DFT results

tetragonal Pb2ZrTiO6 (space group P4mm) was studied in DFT-PBE (remark: doubtful), where its ε(0) equals 153.1. In experiments on PbZr0.5Ti0.5O3 (tetragonal perovskite, mainly c-axis oriented, slight rhombohedral content, P4mm), the static permittivity is 250 (film, along c, 300 K, LCR meter). Within r²SCAN+D4, monoclinic MgCd2ZnS4 (space group Pm) is found to have a lowest q = 0 optical phonon frequency ν_opt (minus sign if imaginary) of 41.62 1/cm, an average ε∞ of 4.935 and a static refractive index n(0) averaged over directions of 2.221. RbAuC2N2 (space group R-3) (-1.6% biaxial strain in the (0001) plane) was studied in DFT-PBE, where its cell length a equals 7.889 Å, its unit cell dimension c equals 26.76 Å, its theoretical density equals 3.465 g cm⁻³, its mean distance to the closest neighbouring atom equals 1.619 Å, its minimum first-shell coordination distance d_min of Rb equals 3.036 Å and its maximum distance from Rb to its first-shell neighbors equals 3.099 Å. Within PET-OMat-S (machine-learned potential), orthorhombic Co2Pt3Al5 (space group Cmmm) (remark: without LO-TO splitting) is found to have a highest Γ-point phonon frequency of 352 1/cm.